Calculated properties

ZnCdSn2O6 (R3) by MACE-MPA-0 (machine-learned potential) => arithmetic mean of the Voigt and Reuss shear moduli 35.54 GPa, E<sub>VRH</sub> 97.64 GPa, C<sub>11</sub> 248.1 GPa, C<sub>12</sub> 124.5 GPa, C<sub>13</sub> 74.88 GPa, C<sub>33</sub> 162.1 GPa
Ag<sub>2</sub>AuSn<sub>2</sub> (Aea2) by DFT-PBEsol => atomic volume 21.3 Å³ per atom
K<sub>2</sub>O<sub>6</sub>TaV (Fm-3m) by hybrid DFT (HSE06) => theoretical minimum vertical band gap 1.859 eV
HfTiO4 (I-4m2), +1.5% biaxial strain in the (110) plane by GW (G₀W₀@PBE) => theoretical E<sub>g</sub> 4.07 eV [lab value: HfTiO4 (orthorhombic, Pbcn): optical gap 3.42 eV (film, annealed, indirect allowed transition, XPS Hf:Ti 0.38:0.62, optical absorption)]
K<sub>3</sub>O<sub>8</sub>Ta (I-42m), biaxially strained by -1.6% in the (001) plane by PBE0@PBE => theoretical minimum vertical band gap 6.477 eV
Ga2Al2SbAs3 (Fmm2) by GW (G₀W₀@PBEsol) => theoretical minimum vertical band gap 1.316 eV
rhenium diboride (ReB<sub>2</sub>) (P6<sub>3</sub>/mmc), at p = 8 GPa by DFT-PBEsol => atomic volume 8.6 Å³ per atom
Al<sub>5</sub>BN<sub>5</sub>P (P3m1), +2.4% strain applied along the [0001] axis by PET-OMat-S (machine-learned potential) => E(ε) − E(0) 6.573 meV/atom, tension-positive uniaxial stress 8.064 GPa
CuInSe<sub>4</sub>Zn<sub>2</sub> (I-42m), at p = 1 GPa by PET-MAD-S 1.6+D3(BJ) (machine-learned potential) => atomic volume 22.9 Å³ per atom
CaCd<sub>4</sub>Sb<sub>4</sub>Zr (P2/m), biaxially strained by -1% in the (001) plane by DFT-PBEsol => atomic volume 26.1 Å³ per atom
ordered Ga<sub>0.5</sub>Al<sub>0.5</sub>N (P3m1), (0001) biaxial strain, ε<sub>∥</sub> = +2.4%, ε<sub>⊥</sub> = 0 by DFT-PBE => mean nearest-neighbour (NN) spacing 1.949 Å, minimum distance from Ga to its nearest neighbors 1.982 Å, maximum distance from Ga to its first-shell neighbors 2.006 Å
1T-GeSe2 (P-3m1), on the lattice of SnSe2 by vdW-DF-C09 (remark: without LO-TO splitting) => highest Γ-point phonon frequency 243 cm^-1
ordered In<sub>1.5</sub>Al<sub>1.5</sub>N<sub>2</sub>As (P3m1) by MACE-MPA-0 (machine-learned potential) => formation energy -0.28 eV atom⁻¹
Li4CuCoO4 (P2/m), -1% biaxial strain in the (001) plane by MACE-MPA-0 (machine-learned potential) => atomic volume 9.6 Å³ per atom
tantalum(V) oxide (Ta<sub>2</sub>O<sub>5</sub>) (I4/mmm) by DFT-PBE => atomic volume 19.2 Å³ per atom [lab value: Ta2O5 (Pmmm): volume 12.73 Å³/atom (diffraction)]
ordered W<sub>0.5</sub>Mo<sub>0.5</sub>SSe (Cm), biaxially strained by +0.75% in the (100) plane by r²SCAN+rVV10 (remark: doubtful) => electron effective mass m* 0.94 m0
Ir (Im-3m) by DFT-PBE (remark: doubtful) => magnetic moment 0.48 μB per atom
CrN<sub>4</sub>Nb<sub>2</sub>W (Amm2), biaxially strained by +1% in the (001) plane by DFT-PBEsol => theoretical E<sub>g</sub> 0.00 eV
Ag<sub>3</sub>O<sub>9</sub>Sb<sub>2</sub>Ta (P-3m1) by DFT (LDA) => atomic volume 11.8 Å³ per atom
ZrMoN2 (P-6m2) by DFT (LDA) => atomic volume 10.5 Å³ per atom
Al<sub>4</sub>IrPt<sub>3</sub> (R3), +1% strain applied along the [0001] axis by PET-MAD-S 1.6 (machine-learned potential) => atomic volume 14.4 Å³ per atom
SiGe5N8 (Pm), +1.5% biaxial strain in the (010) plane, other dimensions held by DFT-PBEsol => E(ε) − E(0) 7.172 meV/atom, mean in-plane stress (negative in compression) 6.777 GPa
ordered Ga<sub>0.5</sub>Al<sub>0.5</sub>As (P3m1), biaxially strained by +0.75% in the (0001) plane by GFN1-xTB (tight binding) => E(ε) − E(0) 1.059 meV/atom, mean in-plane stress (negative in compression) 0.975 GPa
ordered NaIn<sub>0.5</sub>Al<sub>0.5</sub> (F-43m) by SevenNet-l3i5 (machine-learned potential) => arithmetic mean of the Voigt and Reuss shear moduli 8.40 GPa, E<sub>VRH</sub> 22.97 GPa, C<sub>11</sub> 34.09 GPa, C<sub>12</sub> 26.21 GPa, C<sub>44</sub> 13.87 GPa, Poisson's ratio (Hill) 0.367
51R-carborundum (R3m), (0001) biaxial strain, ε<sub>∥</sub> = +1.6%, ε<sub>⊥</sub> = 0 by DFT-PBE => mean nearest-neighbour (NN) spacing 1.907 Å, minimum distance from Si to its nearest neighbors 1.904 Å, maximum distance from Si to its first-shell neighbors 1.921 Å
ScIn3O6 (R32), R32 order with 50% unlike pairs by SevenNet-l3i5+D3(BJ) (machine-learned potential) => polycrystalline shear wave velocity 3.117 km s⁻¹, elastic Debye temperature θ<sub>D</sub> 446.0 K
zinc-blende GaSb (F-43m) by PBE0 => theoretical minimum vertical band gap 0.920 eV [lab value: band gap 0.81 eV (zincblende, 4 K)]
Ag<sub>5</sub>CuSn<sub>2</sub> (Pm), -1% strain applied along the [001] axis by DFT (LDA) => DOS near E<sub>F</sub> (about ±0.2 eV) 0.267 states/eV per atom, E(ε) − E(0) 0.415 meV/atom, tension-positive uniaxial stress -0.599 GPa
Ca<sub>2</sub>LaNaO<sub>12</sub>Ti<sub>4</sub> (P-42m) by SevenNet-0 (machine-learned potential) => lowest ω<sub>opt</sub>(Γ) (< 0 if imaginary) -122.9 cm^-1
GaN<sub>6</sub>Sc<sub>5</sub> (P-6m2), +1.5% strain applied along the [0001] axis by hybrid DFT (HSE06) => theoretical E<sub>g</sub> 2.09 eV
Ba<sub>2</sub>O<sub>6</sub>RuZr (Fm-3m), fixed Ba<sub>2</sub>TiRuO<sub>6</sub> cell by hybrid DFT (HSE06) => theoretical E<sub>g</sub> 0.00 eV
wurtzite magnesium telluride (P6<sub>3</sub>mc), biaxially strained by -3% in the (0001) plane by DFT-PBEsol (remark: without LO-TO splitting) => highest Γ-point phonon frequency 278 cm^-1